LaRhAs (space group I41md), +1.5% uniaxial strain along [110] | DFT (r2SCAN) | volume: 22.1 Å³ per atom [measured: unstrained LaRhAs (I41md): volume = 21.84 Å³/atom (diffraction)]
Mg4S2SeTe (space group Imma), Imma order with 62% unlike pairs | PET-OMat-S (machine-learned potential) | volume: 20.8 Å³ per atom
SnCdSSe (space group Pm, No. 6), +1.5% equibiaxial strain in (001) | rev-vdW-DF2 | volume: 24.8 Å³ per atom
PdNiCuAg (space group Cm, No. 8) | EAM (force field) | volume: 14.0 Å³ per atom
ZrCSi2Te8 (space group P3m1) | PBE+D3(BJ) | volume: 53.9 Å³ per atom
TiV₂NbO₈ (space group Cmmm, No. 65) | DFT (r2SCAN) | volume: 10.5 Å³ per atom
Cu6SnSi (space group Pmm2), +2.4% uniaxial strain along [010] | AM05 | volume: 12.8 Å³ per atom
SiGe5N8 (space group Pm), -0.75% uniaxial strain along [001] | DFT (r2SCAN) | volume: 12.0 Å³ per atom
B2 MgAu (space group Pm3̄m, No. 221) | CHGNet 0.3.0 (machine-learned potential) | volume: 18.1 Å³ per atom [measured: volume = 17.48 Å³/atom (diffraction)]
Ba₂ZrTiO₆ (space group P4mm, No. 99), -3% equibiaxial strain in (001) | DFT (PBEsol) | volume: 13.3 Å³ per atom
Mn₂Fe₃Ni₇ (space group Fmmm, No. 69) | DFT (PBEsol) | volume: 10.9 Å³ per atom
Sr2CaZr3O9 (space group P4/mmm), at 4.5 GPa | rigid-ion Morse (force field) | volume: 13.9 Å³ per atom
ZrTi₃Si₈ (space group Pmm2, No. 25) | MACE-MPA-0 (machine-learned potential) | volume: 14.9 Å³ per atom
Cr3Si-type Ta₃Si | DFT (r2SCAN) | volume: 16.6 Å³ per atom
AuBi₃ (space group P4/mmm, No. 123), under 1 GPa pressure | SevenNet-0 (machine-learned potential) | volume: 31.6 Å³ per atom
InGa₆AlN₈ (space group Pm, No. 6), -0.5% equibiaxial strain in (010) | DFT (r2SCAN) | volume: 11.6 Å³ per atom
PdIn (space group Pm-3m) | SevenNet-0 (machine-learned potential) | volume: 18.1 Å³ per atom
InGaAl2O6 (space group Cm) | DFT (PBE) | volume: 11.0 Å³ per atom
Pd₂TeSeS₂ (space group Pc, No. 7), uniaxially strained by +3.6% along [001] | DFT (r2SCAN) | volume: 23.8 Å³ per atom
AgGaSSe (space group C2, No. 5), C2 configuration | PET-OMAD-S (machine-learned potential) | volume: 22.6 Å³ per atom
HfZr₂TaSi₄ (space group Pmmm, No. 47), under 3 GPa pressure | DFT (PBE) | volume: 17.1 Å³ per atom
AlB₅N₆ (space group P6̄2m, No. 189) | r2SCAN+D3(BJ) | volume: 9.5 Å³ per atom
Pt₂Ge (space group P6₃/mmc, No. 194) | PW91 | volume: 16.0 Å³ per atom
CaPb₂ (space group P6₃/mmc, No. 194), -1% equibiaxial strain in (0001) | DFT (r2SCAN) | volume: 31.8 Å³ per atom
Fe₂MnPtNi₄ (space group Pmm2, No. 25) | PET-OMat-S (machine-learned potential) (remark: not the ground state) | volume: 12.1 Å³ per atom
Mg3Zn2O5 (space group R-3m) | DFT (PBEsol) | volume: 9.5 Å³ per atom
Ta₂Nb₃MoC₆ (space group P3m1, No. 156), -1% equibiaxial strain in (112̄0) | PET-OMat-S (machine-learned potential) | volume: 11.1 Å³ per atom
ZrSn₃S₈ (space group R3̄m, No. 166), -1.5% equibiaxial strain in (0001) | DFT (PBEsol) | volume: 22.5 Å³ per atom
AgAu₄Al (space group P6̄m2, No. 187) | PET-OMat-S (machine-learned potential) | volume: 17.6 Å³ per atom
Nb2O5 (space group Pbam), -0.75% biaxial strain in the (001) plane | DFT (PBE) | volume: 17.5 Å³ per atom [measured: unstrained Nb2O5 (C2/c): volume = 11.91 Å³/atom (diffraction)]
cubic perovskite caesium calcium bromide | DFT (PBE) | volume: 38.5 Å³ per atom
β-molybdenum digermanide, -0.5% equibiaxial strain in (001) | DFT (PBE) | volume: 15.6 Å³ per atom [measured: unstrained MoGe2 (Pnma): volume = 15.65 Å³/atom (diffraction)]